intermetallic TaWNiCu (space group Pmmm); HSE12; calculated band gap Eg: 0.0 eV
niobium tungsten molybdenum carbide (Nb2W2MoC5) (space group P3m1); PBEsol+DMFT; calculated band gap Eg: 0.0 eV
Al3PAsSb (space group C222); CAM-B3LYP; calculated band gap Eg: 4.1 eV
bismuth niobate (space group C2/c); HSE; calculated band gap Eg: 3.7 eV [experiment: BiNbO4 (Pnna): optical gap 3.08 eV (at an unstated temperature, by diffuse reflectance, on a polycrystal)]
iron monosilicide (space group Pm-3m), +1% biaxial strain in the (001) plane; HISS; calculated band gap Eg: 0.0 eV [experiment: FeSi (cubic): band gap 0.06 eV (approximate, at or below 100 K; gap disappears on warming)]
calcium titanate (space group R-3); HSE; calculated band gap Eg: 5.4 eV [experiment: CaTiO3 (perovskite, Pnma): band gap 3.5 eV (approximate)]
lanthanum sulfide bromide (space group Pmmn), on the lattice of DySBr; PBEsol+D3(BJ)+U; calculated band gap Eg: 2.2 eV
hafnium tin sulfide (HfSnS4) (space group P-3m1); rVV10; calculated band gap Eg: 0.9 eV
Ag2CdSiSe3Te (space group Cm), -1.5% biaxial strain in the (100) plane; HSE; calculated band gap Eg: 1.2 eV
ZrSiC2 (space group P3m1); r²SCAN; calculated band gap Eg: 1.1 eV
calcium aluminum cobalt oxide (Ca4AlCo3O10) (space group Cm); HSE; calculated band gap Eg: 0.0 eV
HfWMo2Te8 (space group C2); vdW-DF-cx; calculated band gap Eg: 0.0 eV
intermetallic TaNb2Mo3 (space group P4/mmm), on the lattice of TaW2Mo3; GGA-PBEsol; calculated band gap Eg: 0.0 eV
ordered In0.5Ga0.5N (space group R-3m); GGA-PBEsol; calculated band gap Eg: 0.5 eV [experiment: In0.5Ga0.5N (alloy, wurtzite, P63mc): band gap 1.75 eV (film, 295 K, optical absorption)]
intermetallic MgPtPdGa (space group Pmmm); HSE12s+SOC; calculated band gap Eg: 0.0 eV
intermetallic ZrZnAg (space group P4/nmm); SCAN+rVV10; calculated band gap Eg: 0.0 eV
Sn2S3Se (space group P3m1); HSE06+D3(BJ); calculated band gap Eg: 0.0 eV
ordered Mg0.75Zn0.25O (space group P3m1), +2% uniaxial strain along [0001], other dimensions held; BLYP; calculated band gap Eg: 2.2 eV
zinc orthotitanate (space group C2/m); DD-RSH-CAM; calculated band gap Eg: 5.2 eV [experiment: Zn2TiO4 (cubic inverse spinel, Fd-3m): optical gap 3.44 eV (direct Tauc plot, phase assigned within multiphase powder, diffuse reflectance Tauc plot)]
In3Ga2P2Sb3 (space group C2), +0.8% biaxial strain in the (010) plane; HSE; calculated band gap Eg: 0.8 eV
CsRbCdZn2O4 (space group Cm); HSE; calculated band gap Eg: 2.6 eV
rubidium calcium thorium oxide (Rb2CaThO4) (space group P2/m), +3.6% biaxial strain in the (010) plane; GGA-PBEsol; calculated band gap Eg: 2.8 eV
CdGa4Bi4Te (space group R3m); HISS; calculated band gap Eg: 0.0 eV
cotunnite HfO2 (space group Pnma), -3% uniaxial strain along [010], other dimensions held; vdW-DF-cx; calculated band gap Eg: 3.1 eV [experiment: unstrained HfO2 (phase not stated): band gap 5.8 eV (approximate)]
BeO (space group F-43m); HSE; calculated band gap Eg: 8.7 eV [experiment: BeO (P63mc): band gap 10.4 eV]
lithium cobalt gallium sulfide (LiCo2GaS4) (space group I-42m); SCAN+rVV10; calculated band gap Eg: 1.8 eV
Sn2PtSSe5 (space group P3m1), at 6 GPa; B3LYP (remark: doubtful: the k-points may have missed a band edge, or a crossing of bands); calculated band gap Eg: 0.7 eV
Ag2VPO6 (space group C2/m), at 8 GPa; DD-RSH-CAM+SOC; calculated band gap Eg: 4.4 eV
intermetallic BaRh2Sn (space group R-3m); r2SCAN+rVV10; calculated band gap Eg: 0.0 eV
wurtzite gallium arsenide, +2.25% shear strain between [0001] and [11-20]; GGA-PBEsol; calculated band gap Eg: 0.4 eV [experiment: unstrained GaAs (phase not stated): band gap 1.4 eV (cesiated surface)]
anatase-type zirconia; WC; calculated band gap Eg: 3.9 eV [experiment: ZrO2 (P21/c): band gap 5.3 eV]
CaAg3Zn2 (space group Cmmm); HSE; calculated band gap Eg: 0.0 eV